Q: What does r²SCAN give for ScInAl₂O₆ [R3]?
A: The formation energy is -3.03 eV/atom.

Q: What does rSCAN give for the HfO₂ (100) surface [P4₂/nmc] (3.6 Å thick film) (remark: doubtful: it includes the strain energy of another functional's geometry)?
A: The surface energy is 1.13 J/m2.

Task: estimate the r2SCAN+D4 result for a sheet of InSe [R3m] (3 layers).
Answer: theoretical band gap 1.23 eV
Experiment gives InSe (R3m) a band gap of 1.62 eV (nanostructure, 4 layers, 300 K, Photoluminescence).

Task: estimate the PET-OMat-S (machine-learned potential) result for Ag substituting for Mo in Ta2W2Mo [R3m] (1 in 7).
Answer: substitution energy 2.37 eV

Task: estimate the GGA-PBEsol result for the point defect Ga_{Ge} (next to 3 Ge and 1 Si) in Ge₂Si [C2/m] (in-plane biaxial strain of +0.5%, (001) orientation (pseudocubic {311}), 1-in-24 substitution).
Answer: substitution energy 0.18 eV

Task: estimate the DFT-LDA result for Sb₂S₃ [Pnma].
Answer: volume 23.0 Å³/atom
When it is measured, the volume is 24.41 Å³/atom (diffraction).

Q: What does GGA-PBEsol give for the TiGe (0001) surface [P6₃/mmc] (12.7 Å thick film)?
A: The density of states at the Fermi level is 0.441 states/eV per atom.

Task: estimate the r²SCAN result for the point defect V_{In}⁰ (site 2 of 2) in InAl₂N₃ [Cm] (36-atom supercell).
Answer: net spin moment of the cell 3 μB and largest spin moment on one atom 0.486 μB

Q: What does r²SCAN give for the Pt₂CdSn (11-20) surface [P-6m2] (8.3 Å thick film)?
A: The work function is 4.58 eV.

Task: estimate the DFT-LDA result for the Ga₂AsBi (11-20) surface [P3m1] (6.5 Å thick film).
Answer: theoretical smallest direct gap 0.642 eV

Task: estimate the GGA-PBE result for Be₃ZnSSe₃ [R3m].
Answer: volume 18.0 Å³/atom

Q: What does GGA-PBEsol give for the ε-FeSi-type NiSi (001) surface (4.5 Å thick film)?
A: The density of states within about 0.2 eV of the Fermi level is 0.341 states/eV per atom.